Simulation summary

Hf6CO2 (P-31m, no. 162) by LDA -> V/N 14.8 A^3/atom
W2Si3 (C2/m, no. 12) by PBEsol -> V/N 15.1 A^3/atom
Sn3Pb4Te7 (R3m, no. 160) by PBEsol -> V/N 32.4 A^3/atom
ordered Mg0.5Zn0.5S0.75Se0.25 (R3m, no. 160) by PET-MAD-S 1.6+D3(BJ) (machine-learned potential) -> V/N 21.5 A^3/atom
ordered Al4.5Ga1.5N (P-3m1, no. 164) by HSE06 -> V/N 15.7 A^3/atom
NiO2F (C2221) by HSE03+SOC -> V/N 9.8 A^3/atom
Sb4Te3 (R-3m, no. 166), -3% uniaxial strain along [11-20] by N12 -> V/N 31.5 A^3/atom
FeNi2Pd4Co (P4mm, no. 99) by r2SCAN -> V/N 13.2 A^3/atom
Ni2PtPd5Co4 (P1, no. 1), P1 order with 40% unlike pairs by PBEsol -> V/N 12.8 A^3/atom
Mg7S5Se2 (R-3m) by r2SCAN -> V/N 18.3 A^3/atom
Al3LaMg4 (P4/mmm, no. 123) by PET-MAD-S 1.6 (machine-learned potential) -> V/N 23.9 A^3/atom
Ta6ZrC7 (C2/m, no. 12) by PET-MAD-S 1.6 (machine-learned potential) -> V/N 11.4 A^3/atom
TiRuPtAl (I-4m2) by r2SCAN+rVV10 -> V/N 14.2 A^3/atom
CO2 (R-3m, no. 166) by r2SCAN+rVV10 -> V/N 13.2 A^3/atom; vs experiment: CO2 (Pa-3): volume = 14.82 Å³/atom (150 K, diffraction)
Zr2Co2Ni (Immm), -0.8% biaxial strain in the (001) plane by EAM (force field) -> V/N 15.0 A^3/atom
Sn2Hg3Se2Te3 (C2/m, no. 12) by MACE-MPA-0 (machine-learned potential) -> V/N 31.2 A^3/atom
ZrFe2SrO6 (P4/mmm, no. 123) by SevenNet-0 (machine-learned potential) -> V/N 11.6 A^3/atom
PtRbCsH4 (I-4m2, no. 119), -1% uniaxial strain along [100] by r2SCAN -> V/N 22.6 A^3/atom
ReAgO4 (I4_1cd, no. 110) by HSE06 (remark: doubtful: it relaxed to a cell whose proportions differ from the given one's by over 8%) -> V/N 18.4 A^3/atom; vs experiment: ReAgO4 (I41/a): volume = 14.18 Å³/atom (297 K, diffraction)
Rh2Pt7 (P-31m) by PBEsol -> V/N 14.7 A^3/atom
ordered ZnSe0.5Te0.5 (R3m, no. 160), R3m order with 50% unlike pairs by HSE06 -> V/N 26.0 A^3/atom
ReHfSnS6 (P3m1, no. 156) by rev-vdW-DF2 -> V/N 20.8 A^3/atom
PdCo3Te8 (C2/m, no. 12), -1.6% uniaxial strain along [010] by PET-OMat-S (machine-learned potential) -> V/N 23.7 A^3/atom
α-quartz GeO2 (P3_121, no. 152) by r2SCAN -> V/N 13.6 A^3/atom; vs experiment: volume = 13.54 Å³/atom (298 K, diffraction)